Simulation summary

monoclinic PtAg2Cu3 [Cm] was studied in EAM (force field), where its volume equals 14.2 Å³ per atom.

orthorhombic rubidium hydroxide [Cmcm] (under biaxial strain of +2% in the (001) plane) was studied in PET-OMat-S+D3(BJ) (machine-learned potential), where its volume equals 17.5 Å³ per atom.

In the lab, YRh (Pm-3m) at ambient pressure shows a volume of 19.77 Å³/atom (diffraction). Within PBE, B2 YRh [Pm-3m] (pressure: 4 GPa) is found to have a volume of 19.5 Å³ per atom.

rhombohedral Li4NiHg2Sn [R3m] (uniaxial strain ε = -0.8% along [0001]) was studied in PET-OMat-S (machine-learned potential), where its volume equals 16.7 Å³ per atom.